Computed values

formula & symmetry & theory & average volume per atom [Å3/atom] & expt. \\
\hline
cubic EuRhF$_6$ & #225 & DFT-r2SCAN & 19 & - \\
Rb3Y2NpSe6 & C2/m & r2SCAN+rVV10 & 31 & - \\
tetragonal CeTaO$_4$ & #88 & r2SCAN+U & 14 & CeTaO4 (P21/c): volume 13.36 Å³/atom (diffraction) \\
orthorhombic CoPdO$_4$ & #44 & r2SCAN+U & 10 & - \\
C12H9ClN4O6 & P21 & r2SCAN+rVV10 & 10 & - \\
hexagonal ScInO$_3$ & #194 & DFT-r2SCAN & 13 & - \\
Zr5Bi2 & C2/c & DFT-r2SCAN & 24 & - \\
monoclinic CsCoUSe$_3$ & #11 & r2SCAN+rVV10 & 30 & - \\
monoclinic Cu$_4$Ag$_3$ & #12 & DFT-r2SCAN & 14 & - \\
Mg4Pt2AlGe & P-6m2 & DFT-r2SCAN & 18 & - \\
TaWS4 & Amm2 & r2SCAN+rVV10 & 19 & - \\
Cu4Te5O12Cl4 & P4/n & DFT-r2SCAN & 17 & - \\